DFT results

According to r²SCANh, cubic CsOs2O6 (space group Fd-3m, #227) has a local spin moment on Os of 0.94 μ_B.
At the vdW-DF2 level, rock-salt manganous oxide (space group Fm-3m, #225) (remark: without LO-TO splitting) shows a highest-frequency Γ mode without LO–TO splitting of 148 cm-1. As measured, it has a highest zone-centre phonon of 292 cm⁻¹ (antiferromagnetic, rhombohedrally distorted rocksalt, single crystal, 5 K, far-infrared reflectivity).
According to LDA, orthorhombic CsBi3Se5 (space group Pnma, #62) has a cell volume per atom of 30.7 Å3/atom. In the lab, it shows a volume of 32.86 Å³/atom (293 K, diffraction).
At the revPBE+D3 level, orthorhombic potassium triniobate (space group Cmcm, #63) (remark: the highest polar mode's) shows an ω_TO(Γ) of 972 cm-1.
According to HSE06+D3, monoclinic Ba6BiB3S12 (space group P2_1/c, #14) has a computed VBM–CBM gap of 3.41 eV.
At the GLLB-SC level, orthorhombic dibarium silicate (single point on the r2SCAN geometry) shows a computed minimum direct band gap of 8.70 eV.
At the HSE06+D3 level, tetragonal platinum manganese (space group P4/mmm, #123) (remark: in its own antiferromagnetic order) shows a magnetization M of 0.00 Bohr magnetons per atom.
At the LAK level, alpha-V2O5 (space group Pmmn) (on the r2SCAN+rVV10 structure) shows a computed VBM–CBM gap of 2.17 eV. Measurements on it find a band gap of 2.06 eV (powder, diffuse reflectance).